Calculated properties

When Lu2W3O12 in Pba2 is calculated with HSE06, on the structure from r²SCANh, the ε_∞ (HSE06) is 3.05.
We ran HSE06 on beta-sodium vanadium trioxide in Pnma, orthorhombic and found that its calculated band gap E_g is 4.7 eV. Experimentally, NaVO3 (C2/c) has a band gap of 3.1 eV (powder, 295 K, diffuse reflectance).
We ran r²SCAN, for the best-conducting or the mean polarisation on LuSc6Se8 in Fm-3m and found that its lowest plasmon excitation energy (polarization-averaged or polarized along the best-conducting direction) is 1.93 eV.
When NaScS₂ in R-3m, rhombohedral is calculated with G0W0@r²SCAN, with spin-orbit coupling where it matters, averaged at 300 K, over all directions, the average electron effective mass (G0W0) is 0.70 m0.